First-principles data

With PBE+D3(BJ), we obtain for ordered Rb0.5K0.5H(11-20) surface (R-3m, no. 166) (6.2 Å thick film) an electron affinity of 1.14 eV.
Calculations on a sheet of alpha-stannous selenide (Pnma, no. 62) (4-layer stack) with r²SCAN+rVV10 yield an electron affinity of 3.65 eV. In the lab, SnSe (orthorhombic (GeS-type, Pnma)) shows an electron affinity of 4.03 eV ((100) face, photoemission plus optical absorption).
Calculations on ordered Sc0.25Al0.75N(010) surface (Cm, no. 8) (8.1 Å thick film) with DFT (LDA) yield an electron affinity of 2.70 eV.
Calculations on Al2 C1 Te1(11-20) surface (R3m, no. 160) (3.6 Å thick film) with DFT-PBEsol yield an electron affinity of 3.61 eV.
With DFT (LDA), we obtain for a sheet of WSeTe (Pnnm) (1 layer) an electron affinity of 3.67 eV.
Calculations on a (001) film of InI (about 12 Å thick) with DFT-r2SCAN yield an electron affinity of 3.52 eV.
Calculations on K1 S2 Sb1(001) surface (C2/c, no. 15) (14.6 Å thick film) with PBE0@PBE yield an electron affinity of 2.75 eV.
With DFT (LDA), we obtain for C2 Hf1 Si1(11-20) surface (P3m1, no. 156) (8.3 Å thick film) an electron affinity of 2.90 eV.
Calculations on ordered Ge2.5Si0.5C(11-20) surface (P3m1, no. 156) (3.6 Å thick film) with DFT-PBEsol yield an electron affinity of 4.24 eV.
Calculations on the (001) surface of Ca3NAs (Pnma) (13.3 Å film) with PBE+D3(BJ) yield an electron affinity of 1.52 eV.
With PBE+D4, we obtain for ordered Cd0.5Zn0.5O(11-20) surface (P3m1, no. 156) (6.9 Å thick film) an electron affinity of 4.89 eV.
With DFT-PBE, we obtain for Al1 Ga2 P1 Sb2(11-20) surface (P3m1, no. 156) (4.2 Å thick film) an electron affinity of 3.53 eV.
With DFT-PBEsol, we obtain for As1 Mg1 Na1(001) surface (P4/nmm, no. 129) (21.6 Å thick film) an electron affinity of 2.08 eV.
With DFT-PBE, we obtain for the (11-20) surface of CdHgSTe (P3m1) (4.3 Å film) an electron affinity of 3.49 eV.
With DFT-PBEsol, we obtain for ordered GaAs0.8Sb0.2(010) surface (Cm, no. 8) (4.1 Å thick film) an electron affinity of 3.76 eV.
Calculations on neutral antisite hafnium on the titanium sublattice in a sheet of Hf2 S6 Ti1 (simulation box of 36 atoms) with revPBE yield an electron affinity of 5.30 eV.
Calculations on a sheet of Mg2BrCl3 (C2/m) (2 layers) with PBEsol+D3 yield an electron affinity of 2.50 eV.
With PW91, we obtain for C2 Si1 Ti1(11-20) surface (P3m1, no. 156) (6.5 Å thick film) an electron affinity of 3.44 eV.
With DFT-PBE, we obtain for a sheet of S1 Se1 Zr1 (P63mc, no. 186) (1L) (remark: doubtful) an electron affinity of 5.59 eV.
With DFT-PBEsol, we obtain for C1 Ge1 Si2(100) surface (Pmn21, no. 31) (9.7 Å thick film) an electron affinity of 4.58 eV.
Calculations on a sheet of SnSb2Se2Te2 (R3m) (1 layer) with PBE+D3(BJ) (remark: doubtful) yield an electron affinity of 4.64 eV.
With DFT-PBE, we obtain for a sheet of ordered Mo0.5W0.5Se1.5Te0.5 (remark: doubtful) an electron affinity of 3.53 eV.
Calculations on the (001) surface of pyrite-type OsS2 (Pa-3) (5.7 Å film) with DFT-PBE yield an electron affinity of 4.41 eV.
With DFT-PBE, we obtain for ordered In0.2Ga0.8P0.6As0.4(11-20) surface (R3m, no. 160) (6.0 Å thick film) an electron affinity of 4.70 eV.